formula & symmetry & case & theory & remark & result & experiment \\
\hline
CdZn$_{5}$O$_{6}$ & P3m1, #156 & 8 GPa & PBE & - & lattice parameter a 3.260 Å; lattice parameter c 16.11 Å; theoretical density 5.995 g/cm^3; average nearest-neighbor distance ⟨d$_{NN}$⟩ 1.977 Å & - \\
EuIn$_{2}$Si$_{2}$ & P4mm, #99 & +2.4% axial strain in the [001] direction & PW91 & - & highest spin moment of any atom 7.021 Bohr magnetons & - \\
YIn$_{4}$N$_{5}$ & I4/m, #87 & - & r2SCAN & - & cell volume per atom 13.1 Å³/atom & - \\
YPtSb & F-43m, #216 & (001) biaxial strain, ε$_{∥}$ = +2%, ε$_{⊥}$ = 0 & PET-OMat-S (machine-learned potential) & without LO-TO splitting & top zone-centre optical mode 167 cm-1 & - \\
cubic perovskite BaMoO3 & Pm-3m & at 2 GPa & PBEsol & - & D(E) averaged from about 0.2 eV below to about 0.2 eV above E$_{F}$ 0.360 states/eV per atom & - \\
Ca$_{3}$SiGe$_{5}$ & R3, #146 & (0001)-plane biaxial strain: -2.4% & PBE & - & D(E) averaged from about 0.2 eV below to about 0.2 eV above E$_{F}$ 0.100 states/eV per atom; ΔE vs. the undeformed cell 11.06 meV per atom; ⟨σ$_{∥}$⟩ (tension positive) -3.233 GPa & - \\
TiNiGeSi & Pm, #6 & - & PBEsol & - & lattice parameter a 5.941 Å; unit-cell edge length b 2.884 Å; lattice parameter c 6.503 Å; theoretical density 6.180 g/cm^3; average nearest-neighbor distance ⟨d$_{NN}$⟩ 2.412 Å; ∠(a, c) of the conventional cell 91.43 ° & - \\
Zr$_{3}$GeSn$_{2}$ & Cm, #8 & - & PBE & - & D(E) averaged from about 0.2 eV below to about 0.2 eV above E$_{F}$ 0.421 states/eV per atom & - \\
PdPtS$_{2}$ & P-3m1, #164 & - & PBEsol & - & lattice parameter a 3.621 Å; lattice parameter c 5.671 Å; theoretical density 9.427 g/cm^3; average nearest-neighbor distance ⟨d$_{NN}$⟩ 2.496 Å & - \\
fcc Ir & Fm-3m & - & PBE & - & c$_{44}$ 258.4 GPa; Voigt-Reuss-Hill Poisson ratio ν$_{VRH}$ 0.238; aggregate compressional wave velocity V$_{P}$ 5.413 km s⁻¹; transverse sound velocity v$_{t}$ of the polycrystalline aggregate 3.173 km s⁻¹; Debye temperature from elastic wave velocities 430.1 K & C44 270 GPa (0 K), Poisson's ratio 0.26 (fcc, 293 K), longitudinal speed of sound 5.38 km/s (298 K), transverse speed of sound 3042 m/s (polycrystal, 293 K), Debye temperature 420 K (low-temperature value) \\
Hf$_{2}$CoNi$_{3}$Si$_{4}$ & C222, #21 & - & PBEsol & - & net spin moment 0.08 μ_B/atom & - \\
alpha-Sn & - & - & PBE & - & lattice parameter a 6.656 Å; theoretical density 5.347 g/cm^3; average nearest-neighbor distance ⟨d$_{NN}$⟩ 2.882 Å; shortest Sn–neighbor distance in the first coordination shell 2.882 Å; longest Sn–neighbour distance in the first coordination sphere 2.882 Å & a = 6.49 Å (grey, 293 K), density 5.75 g/cm³ (grey tin, 293 K) \\